According to HSE06, a (010)-oriented Co₅Fe surface (space group Cmmm, No. 65) (slab thickness = 21.0 Å) has a work function of 4.10 eV.
According to LDA, a Cd_Tl center in VTlCs₂Se₄ (space group I-42m, No. 121) (site fraction 1/4) has a calculated largest gap near E_F of 0.861 eV and a calculated energy separation between the highest filled and lowest empty states of 0.309 eV.
According to MS0, P substituting for Se (site 1 of 3) in ZrSn4S7Se3 (space group P3m1) (1 in 9) (remark: doubtful: the moment doesn't fit the electron count, so bands are partly filled on this k-mesh) has a calculated largest gap near E_F of 0.424 eV and a calculated energy separation between the highest filled and lowest empty states of 0.000 eV.
According to SG4, the (010) surface of Sr2ZrSnO6 (space group P21/c) (5.8 Å film) has an ionization energy of 4.84 eV.
At the LDA level, a (11-20)-oriented CuUGe surface (space group P-6m2, No. 187) (slab thickness = 6.1 Å) shows a density of states within about 0.2 eV of the Fermi energy of 2.840 states/eV per atom, a spin polarisation near the Fermi level of 74.38 % and a highest spin magnetic moment among all atomic sites of 2.108 Bohr magnetons.
At the PBEsol level, Cd substituting for Au in TaFe4Au (space group F-43m) (1 in 4) shows a density of states within about 0.4 eV of the Fermi energy of 0.781 states/eV per atom, a spin polarisation near the Fermi level of -16.58 %, a total spin magnetic moment of the cell of 24.64 Bohr magnetons and a highest spin magnetic moment among all atomic sites of 1.678 Bohr magnetons.
According to AM05, a (100)-oriented CuNiLaSi₂ surface (space group I-4m2, No. 119) (slab thickness = 4.1 Å) has a calculated bandgap of 0.00 eV.
According to HSE06+D3, a sheet of Bi3Sb3S4Te5 (space group P1) (1 layer) has a calculated bandgap of 1.31 eV.
At the LDA level, BiCuAuIn (space group P3m1, No. 156) shows a density of states within about 0.2 eV of the Fermi energy of 0.345 states/eV per atom and an average band velocity magnitude at E_F of 10.20 10⁵ m/s.
According to LDA, ordered Mg₀.₂Cd₀.₈S₀.₆Te₀.₄ (space group I-4m2, No. 119) has a calculated min. direct gap of 0.689 eV.
Experimentally, TiTe2 (1T-CdI2 type, P-3m1) has a work function of 5.5 eV ((001) face, very-low-energy electron diffraction). According to r2SCAN+D3(BJ), a sheet of 1T-TiTe2 (space group P-3m1) (1 layer) has a work function of 4.92 eV.
When undoped BaZrO3 (Pm-3m) is measured, the band gap is 5.02 eV (powder, diffuse reflectance). According to PBEsol, C substituting for O (6-fold site) in BaZrO3 (space group I4/mcm) (4.17% C) (remark: doubtful) has a calculated largest gap near E_F of 1.016 eV.
At the r²SCAN level, a Nᵢ⁰ center in Al₉NiMo₂ (space group P1, No. 1) (calculated in a cell of 36 atoms) shows a max. displacement of host atoms of 0.323 angstrom.
At the r²SCAN level, In₄Hf₃ (space group P4/mbm, No. 127) shows a density of states within about 0.4 eV of the Fermi energy of 0.609 states/eV per atom.
At the PBEsol level, CoFe₈ (space group I4/mmm, No. 139) shows a transverse acoustic velocity v_T in polycrystalline form of 3.434 km s⁻¹ and an elastic Debye temperature θ_D of 514.2 K.
At the TM level, a Ba_La center in NbLaMg₂N₄ (space group Pmn2₁, No. 31) (site fraction 1/4) shows a total spin magnetic moment of the cell of 1 Bohr magnetons and a highest spin magnetic moment among all atomic sites of 0.175 Bohr magnetons.
Measurements on SiO2 (phase not stated) find a band gap of 9.0 eV (indirect). According to SOGGA11-X, silica (space group P2₁, No. 4) has a calculated largest gap near E_F of 9.570 eV and a calculated energy separation between the highest filled and lowest empty states of 9.570 eV.
At the PET-OMat-S (machine-learned potential) level, a (100)-oriented Ir₂DySi₂ surface (space group I4/mmm, No. 139) (slab thickness = 8.1 Å) shows an E_surf of 1.98 J m-2.
According to SevenNet-l3i5 (machine-learned potential), an Ag_Mg center in MgCs₃H₅ (space group I4/mcm, No. 140) (site fraction 1/4) has a substitutional energy of 1.08 eV.
According to HSE06+D3, a sheet of In2Te5 (space group C2/m) (3 layers) has a nearest-neighbor distance averaged over all atoms of 2.803 angstrom, a vertical distance between the top and bottom atoms of 17.80 angstrom and an average spacing between adjacent layers of 6.882 angstrom.
According to r²SCAN, a (001) surface slab of protactinium tetrachloride (≈8 Å thick, Cl → I substitution at the outermost Cl sites) has a total magnetic moment per atom of 0.20 μ_B/atom.
According to r2SCAN+rVV10, Th3P4-type Pa₃As₄ has a density of states within about 0.4 eV of the Fermi energy of 1.614 states/eV per atom.
According to r2SCAN+SOC, a (110)-oriented IrCrVSi surface (space group F-43m, No. 216) (slab thickness = 4.1 Å) (remark: doubtful) has a work function of 4.64 eV.
According to HSE06, a (100)-oriented Pb₆S₅Te surface (space group C2/m, No. 12) (slab thickness = 10.4 Å) has a calculated min. direct gap of 1.408 eV.
According to r²SCAN, a (100)-oriented tantalum diboride surface (space group I4₁/amd, No. 141) (slab thickness = 4.8 Å) has a nearest-neighbor distance averaged over all atoms of 1.976 angstrom, a film thickness measured between the outermost atomic centers of 3.154 angstrom and a shortest interatomic distance d_min of 1.770 angstrom.
At the MS-PBEl level, a Li_Ru center in ruthenium dinitride (space group Pnnm, No. 58) (site fraction 1/8) shows a density of states within about 0.4 eV of the Fermi energy of 0.367 states/eV per atom.
At the r²SCAN level, a Mn_Ru center in GaRuMg₂ (space group P6₃/mmc, No. 194) (site fraction 1/8) shows a lattice constant a of 4.334 angstrom, a lattice constant c of 8.735 angstrom, an average distance from the dopant site to its 3 nearest neighbors of 2.572 angstrom and a ΔV_atom/V_atom of 1.393 %.
At the MS0 level, the (100) surface of Fe7Co (space group I4/mmm) (9.9 Å film) (remark: doubtful) shows a spin polarisation near the Fermi level of -42.57 %.
According to LDA, a (11-20)-oriented Ni₃PdCo surface (space group R3m, No. 160) (slab thickness = 5.1 Å) (remark: doubtful: it includes the strain energy of another functional's geometry) has an E_surf of 2.80 J m-2.
According to r²SCAN, a neutral Y vacancy in MgY2Pd3Al4 (space group P-4m2) (40-atom cell) has an average outward displacement of the defect's nearest neighbors of -0.037 angstrom and a max. displacement of host atoms of 0.211 angstrom.
At the r2SCAN+rVV10 level, the (010) surface of La2Fe2Al2C (space group C2/m) (10.5 Å film) shows an E_surf of 1.85 J m-2.
According to r2SCAN+rVV10, a (11-20)-oriented Ni₂CoFe surface (space group P-3m1, No. 164) (slab thickness = 6.2 Å) has a total magnetic moment per atom of 1.63 μ_B/atom.